{"compound": "CuTaRuCo5", "space_group": "Pmm2, no. 25", "method": "PBEsol", "calculated density [g/cm3]": 11.37, "average nearest-neighbour interatomic distance [Å]": 2.492, "lattice parameter a [Å]": 3.604, "lattice parameter b [Å]": 3.617, "c-axis lattice parameter [Å]": 7.175, "average nearest-neighbor distance at the 12-coordinate Cu site [Å]": 2.512}
{"compound": "Hf2Ta3V2C7", "space_group": "R3m", "method": "SCAN", "remark": "doubtful: it includes the strain energy of another functional's geometry", "heat of formation [eV atom⁻¹]": -0.72}
{"compound": "GeSc2Te4", "space_group": "Cccm, no. 66", "method": "LDA", "cell volume per atom [Å³/atom]": 27.4}
{"compound": "cubic indium nitride", "method": "WC", "cell volume per atom [Å³/atom]": 15.9, "measured": "InN (P63mc): volume = 15.39 Å³/atom (diffraction)"}
{"compound": "wurtzite indium antimonide", "space_group": "P63mc, no. 186", "system": "biaxially strained by +2% in the (0001) plane", "method": "PET-OMAD-S (machine-learned potential)", "E_strain [meV/atom]": 7.220, "average in-plane stress (tensile positive) [GPa]": 1.617}
{"compound": "Cs5Sr2As3", "space_group": "I4/mmm, no. 139", "method": "PBE", "cell volume per atom [Å³/atom]": 43.4}
{"compound": "SrPdO2", "space_group": "P4/mmm", "method": "MACE-MPA-0 (machine-learned potential)", "bulk modulus B0 [GPa]": 96}
{"compound": "WMoS4", "space_group": "P-6m2, no. 187", "system": "4 GPa", "method": "rev-vdW-DF2", "cell volume per atom [Å³/atom]": 16.8}
{"compound": "Ge5C7", "space_group": "P3m1, no. 156", "method": "LDA", "mean density of states in a window of roughly ±0.4 eV centred on EF [states/eV per atom]": 0.148}
{"compound": "CoAgAl2", "space_group": "P4/mmm, no. 123", "method": "r2SCAN", "net spin moment [μ_B/atom]": 0.16}
{"compound": "Sc2GaAlO6", "space_group": "R3, no. 146", "system": "+3% (0001) biaxial strain, out-of-plane dimension fixed", "method": "MACE-MPA-0 (machine-learned potential)", "E_strain [meV/atom]": 26.22, "average in-plane stress (tensile positive) [GPa]": 12.42}
{"compound": "TaVO5", "space_group": "Pmn21, no. 31", "method": "PW91", "remark": "doubtful: it includes the strain energy of another functional's geometry", "heat of formation [eV atom⁻¹]": -2.54}